Simulation summary

According to HSEsol, a neutral C interstitial in C (Fmmm) (24-atom cell) (remark: doubtful) has a M_tot per cell of 1.926 Bohr magnetons.

According to PBE, BaZrO3 (Imma) has a mass per unit volume of 6.085 g/cm^3, a lattice parameter along the a axis of 5.976 Å, a lattice constant b of 8.446 Å and a lattice parameter c of 5.981 Å. In experiments on BaZrO3 (Pm-3m), the density is 6.26 g/cm³ (pycnometry).

At the PET-OMAD-S (machine-learned potential) level, a zinc-on-gallium substitution (Zn(Ga)) in ordered Ga0.25In0.75N (P-43m, cubic) (1 in 4) shows a ΔE_sub of 1.88 eV.

At the r²SCAN level, a (0001) film of HfTi3 (about 9 Å thick) shows a density of states N(E) averaged over approximately EF ± 0.2 eV of 1.435 states/eV per atom.

According to HSE06, Tl2Te5 (I4/m, tetragonal) has a computed bandgap of 0.45 eV.

According to PBEsol, the pyrite-type copper diselenide (001) surface (6.1 Å film) has a computed bandgap of 0.00 eV. Experiment gives bulk CuSe2 (Pa-3) a band gap of 0 eV (a metal, no gap).

At the PBEsol level, an antimony-on-gallium substitution (Sb(Ga)) in A15 Nb3Ga (1 in 8) shows a density of states N(E) averaged over approximately EF ± 0.4 eV of 1.200 states/eV per atom.

According to LDA, a neutral vacancy on the selenium sublattice (V(Se)) (next to 3 W) in ordered W0.5Mo0.5SeTe (P3m1, trigonal) (24-atom cell, from the pure elements) (remark: doubtful: it includes the strain energy of another functional's geometry) has an E_f of 3.69 eV.

According to PET-OMAD-S (machine-learned potential), a neutral selenium-on-sulfur antisite (Se(S)) in TaMoS2Se2 (P-6m2, hexagonal) (24-atom cell, from the pure elements) (remark: doubtful: it includes the strain energy of another functional's geometry) has an E_f of 0.27 eV.

At the r²SCAN level, ordered Hg0.25Zn0.75Te (Cm, monoclinic) shows an average bond length from Te to its 4 closest atoms of 2.699 Å.

According to r²SCAN, a neutral vacancy on the gallium sublattice (V(Ga)) (site 1 of 3) in ordered Ga0.6Al0.4N (Cm, monoclinic) (30-atom cell) has a M_tot per cell of 3 Bohr magnetons and a largest on-site spin moment of 0.489 Bohr magnetons.

At the PBE level, Cu substituting for Co in MnCoSb4 (P2/m) (1 in 4) shows a density of states N(E) averaged over approximately EF ± 0.4 eV of 0.547 states/eV per atom, a spin polarization near the Fermi level of -29.66 %, a M_tot per cell of 7.639 Bohr magnetons and a largest on-site spin moment of 2.391 Bohr magnetons.

According to LDA, a neutral gallium-on-aluminum antisite (Ga(Al)) in Ga2AlAs3 (P21, monoclinic) (24-atom cell, from the pure elements) (remark: doubtful: it includes the strain energy of another functional's geometry) has an E_f of 0.32 eV.

At the HSEsol level, the (10-10) surface of wurtzite CuCl (P63mc) (13.2 Å film) shows a computed minimum direct band gap of 2.633 eV. In the lab, bulk CuCl (F-43m) shows a band gap of 3.4 eV.

According to PBEsol, Pb2MoWO8 (I-4) has a polycrystalline longitudinal elastic wave velocity vl of 3.765 km/s, a S-wave velocity of the polycrystalline material of 1.837 km/s and a Debye temperature from elastic constants of 250.5 K.

According to PBEsol, a neutral As vacancy in Cd2AsP3 (C2) (24-atom cell, from the pure elements) has an E_f of 1.91 eV.

At the PBE level, the HfPdSi (001) surface (Pnma, orthorhombic) (15.2 Å film) shows an average nearest-neighbor distance ⟨dNN⟩ of 2.578 Å, a geometric slab thickness excluding atomic radii of 13.79 Å and a separation of the closest pair of atoms of 2.473 Å.

According to optB88-vdW, a neutral Al-on-Ni antisite in NiCuAl (P3m1) (27-atom cell, from the pure elements) (remark: doubtful: it includes the strain energy of another functional's geometry) has an E_f of -0.29 eV.

According to PBE, a neutral Mg vacancy (next to 4 Se) in Mg2Cd2Se3Te (P3m1) (32-atom cell) (remark: doubtful: the moment doesn't fit the electron count, so bands are partly filled on this k-mesh) has a computed widest band gap in the vicinity of the Fermi level of 1.043 eV and a computed energy separation between the highest filled and lowest empty states of 0.000 eV.

According to PBE, the neutral zinc self-interstitial (Zn(i)) in CdZn5O6 (P3m1, trigonal) (36-atom cell) has a largest host-atom relaxation distance of 1.406 Å.

According to PBEsol, CaSiGe (R3m, rhombohedral) has a cell volume per atom of 22.8 A^3/atom.

According to WC, ZrTiN2 (R-3m) has a density of states N(E) averaged over approximately EF ± 0.4 eV of 0.388 states/eV per atom.

According to PBEsol, ordered Sn0.25Si0.75C (P-43m, cubic) has an empirical-model Hv of 22.30 GPa, a polycrystalline longitudinal elastic wave velocity vl of 9.343 km/s, a S-wave velocity of the polycrystalline material of 5.726 km/s and a Debye temperature from elastic constants of 832.1 K.

According to HSE06@PBE, the zinc-blende Si0.5Ge0.5 (110) surface (F-43m, cubic) (9.8 Å film, hydrogen-capped) has an electron affinity of 3.16 eV.

According to PBE+D3(BJ), a sheet of ZrMo2O8 (P-3m1) (1 layer) has an electron affinity of 5.57 eV.

At the HSEsol level, a strontium-on-potassium substitution (Sr(K)) (site 3 of 3) in ordered KCl0.6Br0.4 (R-3m, rhombohedral) (20% Sr) (remark: doubtful: the moment doesn't fit the electron count, so bands are partly filled on this k-mesh) shows a computed widest band gap in the vicinity of the Fermi level of 3.901 eV, a computed energy separation between the highest filled and lowest empty states of 0.000 eV, a M_tot per cell of 0.753 Bohr magnetons and a largest on-site spin moment of 0.149 Bohr magnetons.

According to PBE, a sulfur-on-fluorine substitution (S(F)) (site 2 of 3) in Li6F5Cl (P2/m, monoclinic) (1 in 10) (remark: doubtful) has a lattice parameter c of 7.949 Å.

At the PBEsol level, the VCoCu (010) surface (Imm2, orthorhombic) (3.5 Å film) shows a surface energy per unit area of 2.91 J m-2.

At the HSE06 level, the 4H-silicon carbide (10-10) surface (8.0 Å film, hydrogen-capped) shows a computed bandgap of 3.78 eV. As measured, bulk SiC (4H, P63mc) has a band gap of 3.26 eV (below 5 K).

According to PBE, Au substituting for Pt (next to 1 Ge, 3 Si and 4 Zr) in Zr2Pt2GeSi (R3m) (1 in 8) has a lattice parameter along the a axis of 4.372 Å, a lattice parameter c of 21.41 Å, an avg. dopant–NN distance (8 neighbors) of 2.717 Å and a change in average atomic volume of 0.782 %.

At the LDA level, C15 LaRu2 (Fd-3m) shows a density of states N(E) averaged over approximately EF ± 0.4 eV of 1.367 states/eV per atom.

According to PBE, the (100) face of ZrO2 (zirconia) (Pca21, orthorhombic) (7.9 Å film) has a computed bandgap of 3.71 eV. Experiment gives ZrO2 (phase not stated) a band gap of 5.8 eV (gate oxide).